Computed values

* (10-10) hexagonal GaP surface, film thickness 6.7 Å: revPBE (remark: doubtful: it includes the strain energy of another functional's geometry) surface energy 0.57 J m⁻² [observed: GaP (F-43m): surface energy = 1.5 J/m² (single crystal, (110) face, indentation bend fracture)]
* GeBi2Te4 (R3m, No. 160): rSCAN (remark: doubtful: it includes the strain energy of another functional's geometry) E_f -0.17 eV/atom [observed: GeBi2Te4 (alloy, R-3m): formation enthalpy = -114 kJ/mol, or -0.1688 eV/atom (quantitative DTA)]
* c-BP: HSE06 computed largest spacing between adjacent energy levels near the Fermi level 2.044 eV, computed energy of the lowest unoccupied state relative to the highest occupied state 2.044 eV [observed: band gap = 2.0 eV (adamantine, 300 K)]
* Cs2O (R-3m, No. 166): PBE+D3(BJ) (remark: doubtful: it includes the strain energy of another functional's geometry) E_f -1.08 eV/atom [observed: formation enthalpy = -345.9 kJ/mol, or -1.195 eV/atom (298 K, thermochemical tables)]
* (0001) dhcp Cu surface, film thickness 14.7 Å: PBE+D3 density of states N(E) averaged over approximately E_F ± 0.2 eV 0.342 states/eV per atom
* Ni6MnSe8 (Fm-3m, No. 225), neutral vacant Se site (Va_Se) (5-fold site), 30-atom simulation cell: GGA-PBE (remark: doubtful) total spin magnetic moment of the cell 4.617 Bohr magnetons
* 2H-WS2 (P63/mmc), sheet, 3 layers: GGA-PBE valence band maximum below the vacuum level 5.24 eV [observed: WS2 (R3m): ionisation energy = 5.74 eV (film, 1 layer)]
* ordered PbSe0.5Te0.5 (R-3m, No. 166): GGA-PBEsol mean atomic volume 30.8 A^3/atom
* AlB2N3 (Cc, No. 9): GGA-PBEsol computed E_g (direct) 3.395 eV
* Nb2W2S7Se (P3m1, No. 156), neutral antisite W on the Nb sublattice (W_Nb) (next to 6 S), 36-atom supercell, referenced to the pure elements: PET-MAD-S 1.6 (machine-learned potential) (remark: doubtful: it includes the strain energy of another functional's geometry) E_form 0.64 eV
* ordered Mg0.4Zn0.6O (R3m, No. 160): GGA-PBEsol (remark: doubtful) direction-averaged optical dielectric constant 4.136, mean long-wavelength refractive index 2.034
* GeSSe (P-3m1, No. 164), neutral vacant S site (Va_S), 54-atom simulation cell: vdW-DF-cx density of states N(E) averaged over approximately E_F ± 0.4 eV 0.225 states/eV per atom
* TaNbCN (R3m, No. 160), neutral vacant N site (Va_N), 28-atom supercell, referenced to the pure elements: r²SCAN E_form 1.72 eV
* NaAlSi (P4/nmm, No. 129): r²SCAN density of states N(E) averaged over approximately E_F ± 0.2 eV 0.094 states/eV per atom
* NbMo5 (P2/m), (100) surface, 8.3 Å film: GGA-PBE work function 3.95 eV
* ZnIn2Te4 (I-4): r²SCAN E_f -0.50 eV/atom